{"formula": "PbTeSe₃", "sg": "R3c", "xc": "G0W0 with spin-orbit coupling", "calculated band gap [eV]": 1.06}
{"formula": "antiperovskite Rb3AuO", "sg": "Pm-3m", "xc": "HSE06", "calculated band gap [eV]": 0.99}
{"formula": "Sn2P2Se6", "sg": "R-3", "xc": "HSE06", "calculated band gap [eV]": 1.48, "measured": "Sn2P2Se6 (Pc): band gap 2.0 eV (77 K)"}
{"formula": "SrGe2O5", "sg": "Cmce", "xc": "HSE06", "calculated band gap [eV]": 4.16}
{"formula": "Zr₆GeTa₂O₁₈", "sg": "C2/c", "xc": "HSE06", "calculated band gap [eV]": 3.47}
{"formula": "Cs2Cd3S4", "sg": "Ibam", "xc": "DD-RSH-CAM with spin-orbit coupling", "calculated band gap [eV]": 3.89}
{"formula": "Tl2Sr3O4", "sg": "P-3m1", "xc": "HSE06", "calculated band gap [eV]": 2.77}
{"formula": "K₂La₂Zr₃O₁₀", "sg": "P2₁/c", "xc": "HSE06", "calculated band gap [eV]": 5.26}
{"formula": "Ca₃Sb₂Br₆", "sg": "R3̄m", "xc": "HSE06", "calculated band gap [eV]": 2.06}
{"formula": "Zr₃Si₄SbSe", "sg": "Amm2", "xc": "r2SCAN", "calculated band gap [eV]": 0.00}
{"formula": "HgSb₂O₆", "sg": "P3̄1m", "xc": "HSE06", "calculated band gap [eV]": 2.18}
{"formula": "YNi₃B₂", "sg": "P6/mmm", "xc": "r2SCAN", "calculated band gap [eV]": 0.00}